First-principles data

ThCoSi in I41md | r²SCAN | enthalpy of formation -0.6 eV per atom
Ca3TiOS4 in P-1 | r²SCAN | enthalpy of formation -2.4 eV per atom
Mg2HfAs in Pm | r²SCAN+rVV10 | enthalpy of formation -0.5 eV per atom
Y7B in P21 | r²SCAN | enthalpy of formation 0.0 eV per atom
MgBe3C2 in P63mc | r²SCANh | enthalpy of formation 0.0 eV per atom
Ni3Rh5 in P-6m2 | r²SCAN | enthalpy of formation 0.1 eV per atom
iron platinum (FePt) in Imma | r²SCAN | enthalpy of formation -0.3 eV per atom [measured: FePt (P4/mmm): formation enthalpy -45.9 kJ/mol (give or take 0.02)]
Ba2Sr2BeO5 in P-1 | r²SCAN | enthalpy of formation -2.9 eV per atom